DFT results

With DFT-PBE, we obtain for a 2D sheet of Nb1 Se2 a WF of 5.5 eV.
With CHGNet 0.3.0 (machine-learned potential), we obtain for Hf2 O8 Pb1 Si1 in P2 a minimum optical phonon frequency ω_min at the Γ point (imaginary modes negative) of 78.74 cm^-1.
Calculations on Co1 Ni2 Pt1 Si4 in Pm ((001) in-plane biaxial strain of +2.4%) with DFT-r2SCAN yield a N(E) within ~0.2 eV of E_F of 0.277 states/eV per atom, a strain energy E_s of 14.54 meV per atom and a mean in-plane stress (negative in compression) of 7.376 GPa.
With DFT-PBE, we obtain for beta-Ta2N a N(E) within ~0.2 eV of E_F of 0.354 states/eV per atom.
Calculations on O8 Pb2 Te1 W1 in I-4 with SevenNet-0 (machine-learned potential) yield a C44 of 17.35 GPa, a Poisson's ratio from the Hill-averaged bulk and shear moduli of 0.373, an aggregate compressional wave velocity V_P of 3.482 km/s, a polycrystalline transverse sound velocity of 1.568 km/s and a θ_D^el of 209.8 K.
With DFT-PBEsol, we obtain for a 2D sheet of Cl1 Fe2 Sb1 a N(E) within ~0.2 eV of E_F of 0.402 states/eV per atom and a highest spin magnetic moment among all atomic sites of 2.376 Bohr magnetons.
With vdW-DF-cx, we obtain for La1 O6 Sc2 Y1 in Cm ((001) in-plane biaxial strain of +2%) an electron effective mass m* of 1.47 m_e.
Calculations on PdPtSbI in P3m1 with DFT-PBE (remark: doubtful: it relaxed to a cell whose proportions differ from the given one's by over 8%) yield a mean atomic volume of 23 A^3/atom.
With DFT-r2SCAN, we obtain for Cr1 N2 Ta1 in Pmm2 (keeping the TaWN2 lattice) a N(E) within ~0.2 eV of E_F of 0.509 states/eV per atom, a mean carrier speed at the Fermi energy of 2.257 10⁵ m/s, a spin polarization P close to the Fermi level of 4.22 % and a highest spin magnetic moment among all atomic sites of 2.097 Bohr magnetons.
Calculations on As1 Mg3 P1 in Pmm2 (+3% (010) biaxial strain, out-of-plane dimension fixed) with HSEsol yield a calculated E_g (direct) of 1.797 eV.
With DFT (LDA), we obtain for SnO2 in P3121 (remark: doubtful: the cell may not be fully relaxed) a calculated band gap of 1.3 eV. In the lab, SnO2 (rutile, P42/mnm) shows a band gap of 3.6 eV (direct, low temperature).
Calculations on Ga4Sb3Bi in P-43m with DFT-PBE yield a N(E) within ~0.2 eV of E_F of 0.024 states/eV per atom.
With LAK, we obtain for YSc2AlN4 in P1 a calculated E_g (direct) of 1.157 eV.
With DFT-PBEsol, we obtain for a 2D sheet of S1 Sn1 (+3.2% uniaxial strain along the shortest lattice vector) (remark: doubtful: the k-points may have missed a band edge, or a crossing of bands) an EA of 3.4 eV.
With r²SCAN+rVV10, we obtain for a sheet of WTe2 (+1.6% uniaxial strain in its plane, at right angles to a shortest lattice vector) a calculated E_g (direct) of 1.090 eV.
Calculations on antifluorite Li2Te with GW (G0W0@PBE) yield a calculated band gap of 3.8 eV.
With DFT-PBE, we obtain for Co2 Ir1 in P3m1 ((0001) in-plane biaxial strain of -3%) a mean atomic volume of 12 A^3/atom.
Calculations on HfZrTiSiO8 in I-4m2 with CHGNet 0.3.0 (machine-learned potential) yield a mean atomic volume of 12 A^3/atom.
With B3LYP, we obtain for Au1 Cu1 O2 Tl2 in C2/m a calculated E_g (direct) of 2.555 eV.
Calculations on Cr1 Mo1 O8 Sr2 in I-4m2 with DFT-r2SCAN (remark: doubtful) yield a formation energy of -2.6 eV per atom.
Calculations on C54 TiSi2 in Fddd (-0.75% uniaxial strain along [100]) with DFT-r2SCAN yield a N(E) within ~0.2 eV of E_F of 0.353 states/eV per atom.
Calculations on ordered Y3Sc0.5Ga0.5N4 in P2/m with DFT-PBEsol (remark: doubtful: the gap is so narrow that the bands may be inverted) yield an electron effective mass m* of 0.18 m_e.
Calculations on alpha-Ga4GeO8 with DFT-r2SCAN yield a unit-cell edge length a of 12.25 angstrom, a cell parameter along the b axis of 3.012 angstrom, a c-axis length of 9.420 angstrom, a volumetric mass density of 5.602 g/cm3, a mean NN distance of 1.855 angstrom and a cell angle beta (conventional cell) of 125.1 degrees. Experimentally, it has a = 12.169, b = 3.005, c = 9.414 Å (diffraction, on the paper's own axes).
With DFT-PBEsol, we obtain for Cl4 Cs2 Hg1 in P2_1 ((010) in-plane biaxial strain of -1.6%) (remark: doubtful) a harmonic mean of the directional hole effective masses of 1.469 m_e.
Calculations on Co2PdNi in Pmmm with PET-OMat-S (machine-learned potential) yield a bulk modulus B of 177 GPa.
Calculations on FeO in Fm-3m (+1% biaxial strain in the (001) plane, other dimensions held) with LAK yield a N(E) within ~0.2 eV of E_F of 0.592 states/eV per atom, a mean carrier speed at the Fermi energy of 3.397 10⁵ m/s, a spin polarization P close to the Fermi level of -99.89 % and a highest spin magnetic moment among all atomic sites of 3.700 Bohr magnetons. In the lab, FeO (Fm-3m) shows an ordered moment of 4.03 μB (for Fe, for the composition Fe₀.₉₉O, at 8 K, by neutron diffraction, on a powder).
With PW91, we obtain for F4 K1 Na1 Ni1 in Fmm2 ((110) in-plane biaxial strain of +2%) a highest spin magnetic moment among all atomic sites of 1.587 Bohr magnetons.
Calculations on TiNi5 in F-43m with DFT (LDA) yield a bulk modulus B of 237 GPa.
With PBE+D3(BJ), we obtain for Al1 I4 Li1 in I4_1md a configurational energy (P-4m2 ordering taken as zero) of -149.2 meV per atom.
With revPBE, we obtain for Ge2 Pb1 Sn1 in R3m (remark: doubtful: it includes the strain energy of another functional's geometry) a formation energy of 0.1 eV per atom.
Calculations on Mo1 N2 Ti1 in P4/mmm with PET-OMAD-S (machine-learned potential) yield a polycrystalline shear modulus in the Voigt-Reuss-Hill approximation of 116.1 GPa, a modulus of elasticity (Hill average) of 308.4 GPa, a C11 of 438.4 GPa, a C12 of 309.6 GPa, a C13 of 146.3 GPa and a C33 of 611.3 GPa.
Calculations on Bi1 Br8 Nb1 in C2/m ((001) in-plane biaxial strain of -0.75%) with PBE+D3(BJ) yield a strain energy E_s of 0.451 meV per atom and a mean in-plane stress (negative in compression) of -0.253 GPa.